DFT results

HSEsol run on Cs2BaSnI6 [P4/mmm] finished: calculated electronic band gap = 1.96 eV
r²SCAN run on Na2IrO3 [Immm] finished: calculated electronic band gap = 0.00 eV [experiment: Na2IrO3 (monoclinic layered honeycomb, C2/m): band gap = 0.34 eV (single crystal, 130 K, angle-integrated photoemission with in-situ potassium deposition)]
r²SCAN run on Nb2GeC MAX phase finished: calculated electronic band gap = 0.00 eV [experiment: band gap = 0 eV (a metal, no gap)]
GW (G0W0@r2SCAN) run on ErHTe [P-6m2] (remark: 4f levels left out) finished: calculated electronic band gap = 2.59 eV
HSE06 run on SrAu2O2 [I41/amd] finished: calculated electronic band gap = 2.23 eV
r²SCAN run on MoRuAs2 [P2_1/m] finished: calculated electronic band gap = 0.00 eV
HSEsol run on Li5GaSe4 [P-42m] finished: calculated electronic band gap = 3.25 eV [experiment: Li5GaSe4 (monoclinic Li5GaS4-type, P21/m): band gap = 3.2 eV (powder, diffuse reflectance spectroscopy)]
r2SCANh run on SrCa2Ti2O7 [I4/mmm] finished: calculated electronic band gap = 3.13 eV
r²SCAN run on Na4FeO3 [Cc] finished: calculated electronic band gap = 1.66 eV
PBE run on Pb2SnF6 [P-1] finished: calculated electronic band gap = 3.59 eV
r²SCAN run on NaGeH3 [P2_13] finished: calculated electronic band gap = 2.48 eV
r²SCAN run on cubic CoSe2 finished: calculated electronic band gap = 0.00 eV [experiment: band gap = 0 eV (a metal, no gap)]
r²SCAN run on Na2ZrCl6 [P321] finished: calculated electronic band gap = 4.06 eV
HSE06 run on AgPbOBr [P4/nmm] finished: calculated electronic band gap = 1.62 eV
r²SCAN run on Li8Pb3 [R-3m] finished: calculated electronic band gap = 0.00 eV
HSE06 run on Rb2AlF5 [P4/mmm] finished: calculated electronic band gap = 8.18 eV
HSE06 run on ordered Rb0.5K1.5Se [P4_2/mcm] finished: calculated electronic band gap = 2.84 eV
r²SCAN run on Ac2CuFeO6 [R-3] finished: calculated electronic band gap = 0.00 eV
HSE06 run on beta-WP2 finished: calculated electronic band gap = 0.00 eV [experiment: band gap = 0 eV (a metal, no gap)]
HSE06 run on pyrite-type PbO2 finished: calculated electronic band gap = 0.00 eV [experiment: PbO2 (β, P42/mnm): optical gap = 1.7 eV]
HSE06 run on RbYO2 [R-3m] finished: calculated electronic band gap = 5.15 eV
r²SCAN run on BaLaMgSbO6 [P2_1/m] finished: calculated electronic band gap = 4.22 eV
HSE06 run on Li2AuCl3 [C2/m] finished: calculated electronic band gap = 4.11 eV
DD-r2SCANH with spin-orbit coupling run on LaWN3 [R3c] finished: calculated electronic band gap = 1.85 eV [experiment: band gap = 1.2 eV (powder)]